First-principles data

WS2 (P-6m2, No. 187) | HSEsol | computed band gap 1.95 eV [experimental value: WS2 (P-6m2): optical gap = 2.0 eV (film, 1 layer, photoluminescence)]
InGaAs2 (P3m1), +1.6% biaxial strain in the (10-10) plane | DFT-HSE06 | computed Eg (direct) 0.249 eV [experimental value: Ga0.5In0.5As (alloy, F-43m): band gap = 0.72 eV (polycrystal, 300 K, direct, n = 5e16 to 2.5e18 cm-3, photoconductivity)]
Pb3SnTe4 (C2/m), +1% biaxial strain in the (001) plane | CHGNet 0.3.0 (machine-learned potential) | volume 34.9 A^3/atom
Ni3FePt4 (P4/mmm) | DFT-PBEsol | polycrystalline transverse sound velocity 2.559 km/s | ΘD (elastic) 362.6 K
NbFe2Si (Fm-3m, No. 225) | DFT-PBEsol | stiffness matrix element C12 249.0 GPa | stiffness matrix element C44 89.52 GPa | largest on-site spin moment 0.561 Bohr magnetons | Poisson's ratio from the Hill-averaged bulk and shear moduli 0.427
In4Se3 (R-3m, No. 166) | PET-OMAD-S (machine-learned potential) | wavenumber of the lowest-lying optical phonon at the Brillouin zone centre (negative if imaginary) 35.28 1/cm
monoclinic HfO2 (P21/c), +4.5% shear strain between [010] and [001] | DFT-r2SCAN | electron band mass 1.42 mₑ
ordered Co2FeSn0.25Si0.75 (Pm-3m, No. 221) | SevenNet-0 (machine-learned potential) (remark: without LO-TO splitting) | maximum zone-center phonon frequency (no LO-TO splitting) 346 1/cm
HfRhP (Pnma, No. 62) | DFT-PBEsol | heat of formation -1.32 eV/atom
delafossite CuInO2 (R-3m, No. 166), +3.38% shear deformation between [0001] and [11-20] | vdW-DF-cx (remark: doubtful) | directionally averaged hole effective mass (harmonic mean) 3.158 mₑ
K2TaAlO6 (P4/mmm, No. 123), P4/mmm chemical order, 33% hetero-pairs | r²SCAN+D3(BJ)-ATM+SOC (remark: doubtful) | density of states within about 0.4 eV of the Fermi energy 0.605 states/eV per atom
CdSe (Fm-3m), +0.75% uniaxial strain along [001] | WC | computed band gap 0.00 eV [experimental value: unstrained CdSe (P63mc): band gap = 1.8 eV (0 K)]
TiZr2Rh4Zn (R-3m) | TM | density of states within about 0.2 eV of the Fermi energy 0.923 states/eV per atom
Hf2NbGe2 (P4/mbm, No. 127) | DFT-PBEsol (remark: without LO-TO splitting) | maximum zone-center phonon frequency (no LO-TO splitting) 277 1/cm
Mn2NiAl3 (P4/mmm, No. 123) | DFT-r2SCAN | optical reflectivity at a wavelength of 589 nm 48.96 % | RI at 589 nm 2.655 | k (589 nm) 2.729 | RI at 193 nm 1.849 | k (193 nm) 2.443
AlN (Fm-3m) | DFT (LDA) | electron band mass 0.40 mₑ
Mn3FeNi12 (Im-3m, No. 229) | DFT-PBEsol | degree of spin polarisation around EF 0.48 %
HgSe (P3221, No. 154) | mBJ | electron band mass 0.49 mₑ [experimental value: HgSe (F-43m): electron mass = 0.03 m_e (density-of-states)]
Ir5Ni3 (Cmmm, No. 65) | DFT-r2SCAN | volume 13.0 A^3/atom
Ba5Hf4Se13 (I4/mmm) | MACE-MPA-0 (machine-learned potential) | volume 29.5 A^3/atom
PdTe (Fm-3m, No. 225) | DFT-PBEsol | incompressibility 113 GPa
ordered TiP0.5Sb0.5 (P63/mmc, No. 194), +2% strain applied along the [11-20] axis | DFT-HSE06 | density of states within about 0.2 eV of the Fermi energy 0.282 states/eV per atom | strain-induced change in total energy 3.248 meV per atom | uniaxial stress (+ tensile, − compressive) 2.967 GPa
Ba2MnSe4 (Fmmm), -3% uniaxial strain along [100], other dimensions held | DFT-r2SCAN (remark: not the ground state; doubtful: the average over energy may be far from the value at the Fermi level itself, and can even change the other way) | density of states within about 0.4 eV of the Fermi energy 0.631 states/eV per atom
MgCd2SSe2 (Imm2) | vdW-DF2 | incompressibility 48 GPa
ordered KGeBr2I0.5Cl0.5 (Pm, No. 6) | SCAN (remark: doubtful) | electron band mass 0.35 mₑ
chalcopyrite CdGeP2 (I-42d), +0.8% biaxial strain in the (110) plane | HLE17 | threshold energy for strong absorption (10 per micrometer) 2.063 eV | optical reflectivity at a wavelength of 589 nm 37.38 % | RI at 589 nm 4.061 | k (589 nm) 0.573 | RI at 193 nm 1.623 | k (193 nm) 2.288 [experimental value: unstrained CdGeP2 (chalcopyrite, I-42d): refractive index = 3.15 (at 10600 nm)]
HfTiSnS6 (R-3, No. 148), R-3 chemical order, 0% hetero-pairs | r²SCAN+D3(BJ) | heat of formation -1.28 eV/atom
MnP-type MoAs, (001) biaxial strain, ε = -2% | DFT-HSE06 | density of states within about 0.2 eV of the Fermi energy 0.332 states/eV per atom | strain-induced change in total energy 12.01 meV per atom | mean in-plane stress σ∥ (positive = tensile) -6.314 GPa
Sc6CoNi (Pmmm, No. 47) | BEEF-vdW (remark: doubtful) | total magnetic moment per atom 0.01 μB/atom
KLaSn2O6 (P4/mmm, No. 123) | DFT-PBEsol | electron band mass 0.21 mₑ
La2Co2Ga (R-3m) | DFT-PBEsol | heat of formation -0.22 eV/atom
ordered K0.6Li0.4NbO3 (P4/mbm, No. 127), (110) biaxial strain, ε = -1.5% | PET-OMat-S+D3(BJ) (machine-learned potential) | volume 12.8 A^3/atom